* NiMn2 (P4/nmm, No. 129): LDA density of states within about 0.2 eV of the Fermi energy 1.486 states/eV per atom, largest local spin magnetic moment μ_spin 0.003 μB
* TiTeSe (P3m1): rev-vdW-DF2 density of states within about 0.2 eV of the Fermi energy 0.410 states/eV per atom, mean Fermi speed 3.494 10⁵ m/s
* Nb (Im-3m, No. 229): rSCAN density of states within about 0.2 eV of the Fermi energy 1.395 states/eV per atom, mean Fermi speed 6.059 10⁵ m/s
* ordered MoGe0.5Si1.5 (Amm2, No. 38), uniaxially strained by +1.6% along [100], zero transverse strain: PBE density of states within about 0.2 eV of the Fermi energy 0.091 states/eV per atom
* Zn2C (Pnnm), on the lattice of Cu2C: AM05 density of states within about 0.2 eV of the Fermi energy 0.086 states/eV per atom
* ordered GaTe0.5Se0.5 (R-3m, No. 166), (11-20) plane strained biaxially by +1%: PBE density of states within about 0.2 eV of the Fermi energy 0.407 states/eV per atom
* SnTaSe4 (P-3m1, No. 164), lattice parameters set to VSnSe4 values: PBE+D3(BJ) density of states within about 0.2 eV of the Fermi energy 0.332 states/eV per atom
* hexagonal TaB2: PBE density of states within about 0.2 eV of the Fermi energy 0.342 states/eV per atom, mean Fermi speed 8.579 10⁵ m/s, ħω_p (directional average) 9.024 eV, intraband plasma energy for polarisation parallel to the basal plane 8.916 eV, free-carrier plasma energy in the c direction 9.236 eV, ⟨ρλ⟩ (orientational average) 5.817 10⁻¹⁶ Ω m²
* NbTiC2 (P4/mmm, No. 123), (001) plane strained biaxially by +4.5%: PBE+SOC density of states within about 0.2 eV of the Fermi energy 0.351 states/eV per atom, mean Fermi speed 6.087 10⁵ m/s
* Ru3LaSi2 (P6/mmm, No. 191): rSCAN density of states within about 0.2 eV of the Fermi energy 0.839 states/eV per atom
* Ti2IrPdSi4 (Pm), -1.5% uniaxial strain along [010]: PBE density of states within about 0.2 eV of the Fermi energy 0.570 states/eV per atom, energy relative to the unstrained structure 1.148 meV atom⁻¹, uniaxial stress (+ tensile, − compressive) -1.572 GPa
* B2 AgCd: AM05 density of states within about 0.2 eV of the Fermi energy 0.249 states/eV per atom, mean Fermi speed 15.29 10⁵ m/s, ħω_p (directional average) 9.256 eV, ⟨ρλ⟩ (orientational average) 8.948 10⁻¹⁶ Ω m²
* NiAs (P63/mmc, No. 194), lattice parameters set to MnAs values: LDA density of states within about 0.2 eV of the Fermi energy 0.600 states/eV per atom, mean Fermi speed 5.491 10⁵ m/s, largest local spin magnetic moment μ_spin 0.000 μB
* WZrYbO6 (P4mm, No. 99): r²SCAN density of states within about 0.2 eV of the Fermi energy 0.651 states/eV per atom
* ReWSSe3, ultrathin sheet, ε_biax = -1.5% in plane: WC density of states within about 0.2 eV of the Fermi energy 0.371 states/eV per atom, energy relative to the unstrained structure 4.985 meV atom⁻¹, average in-plane stress σ2D (+ tensile, − compressive) -1.969 N/m
* V3GeN (Cmcm, No. 63), under 7.5 GPa: LDA density of states within about 0.2 eV of the Fermi energy 0.735 states/eV per atom
* Pb3Ca (Pm-3m, No. 221): PBE (remark: doubtful) density of states within about 0.2 eV of the Fermi energy 0.368 states/eV per atom, mean Fermi speed 5.457 10⁵ m/s
* AlFe3Si (Pm-3m, No. 221): PBE (remark: doubtful) density of states within about 0.2 eV of the Fermi energy 0.626 states/eV per atom, spin polarisation near the Fermi level -33.11 %
* rock-salt HgS, under 8 GPa: PBEsol density of states within about 0.2 eV of the Fermi energy 0.441 states/eV per atom, mean Fermi speed 6.038 10⁵ m/s
* PbNi6Sb (P4/mmm, No. 123): PBE density of states within about 0.2 eV of the Fermi energy 0.575 states/eV per atom
* ε-Hf3N2, (0001) plane strained biaxially by +2%: LDA (VWN)+SOC density of states within about 0.2 eV of the Fermi energy 0.320 states/eV per atom
* rhombohedral Sb (R-3m, No. 166), uniaxially strained by -0.5% along [11-20]: WC (remark: doubtful) density of states within about 0.2 eV of the Fermi energy 0.088 states/eV per atom
* NiCo5Nb2Ti2 (P4/mmm, No. 123), uniaxially strained by +1.5% along [110], zero transverse strain: PBE density of states within about 0.2 eV of the Fermi energy 1.085 states/eV per atom, spin polarisation near the Fermi level 14.97 %, largest local spin magnetic moment μ_spin 1.155 μB, energy relative to the unstrained structure 2.247 meV atom⁻¹, uniaxial stress (+ tensile, − compressive) 4.105 GPa
* rock-salt ScAs (Fm-3m): PBE density of states within about 0.2 eV of the Fermi energy 0.134 states/eV per atom, Hill-averaged shear modulus GH 54.27 GPa, isotropic Young's modulus in the Voigt–Reuss–Hill (VRH) scheme 134.4 GPa, single-crystal elastic constant C11 192.3 GPa, single-crystal elastic constant C12 32.20 GPa, single-crystal elastic constant C44 41.64 GPa
* WNbS2Te2, ultrathin sheet, ε_biax = -0.5% in plane: r²SCAN density of states within about 0.2 eV of the Fermi energy 0.584 states/eV per atom
* Ba2CoMoO6 (Fm-3m): PBE (remark: not the ground state) density of states within about 0.2 eV of the Fermi energy 0.466 states/eV per atom, spin polarisation near the Fermi level -99.96 %, largest local spin magnetic moment μ_spin 2.545 μB; vs experimental value: ordered moment 2 μB (for Co, 4 K, neutron diffraction)
* A15 V3Pb (Pm-3n): PBEsol density of states within about 0.2 eV of the Fermi energy 1.498 states/eV per atom
* TaSiCSn (Pmm2, No. 25), under 10 GPa: LDA density of states within about 0.2 eV of the Fermi energy 0.500 states/eV per atom
* L12 Co3Ta, (110) plane strained biaxially by -0.75%: PBEsol density of states within about 0.2 eV of the Fermi energy 0.951 states/eV per atom, mean Fermi speed 2.614 10⁵ m/s, energy relative to the unstrained structure 2.454 meV atom⁻¹, average in-plane stress (σxx + σyy)/2 (tensile > 0) -4.312 GPa
* FeCo (R-3m, No. 166): PBEsol density of states within about 0.2 eV of the Fermi energy 1.297 states/eV per atom, mean Fermi speed 2.671 10⁵ m/s, spin polarisation near the Fermi level -32.18 %, largest local spin magnetic moment μ_spin 2.376 μB, energy per atom referenced to the P21/m structure 62.32 meV atom⁻¹; vs experimental value: FeCo (Pm-3m): ordered moment 2.9 μB (for Fe)
* Al3NiPt (P3m1, No. 156), uniaxially strained by -0.8% along [1-100]: PBE density of states within about 0.2 eV of the Fermi energy 0.216 states/eV per atom, energy relative to the unstrained structure 0.548 meV atom⁻¹, uniaxial stress (+ tensile, − compressive) -1.472 GPa
* Ni3PdCo3 (R3, No. 146): PBE density of states within about 0.2 eV of the Fermi energy 1.030 states/eV per atom, spin polarisation near the Fermi level -71.12 %, largest local spin magnetic moment μ_spin 1.761 μB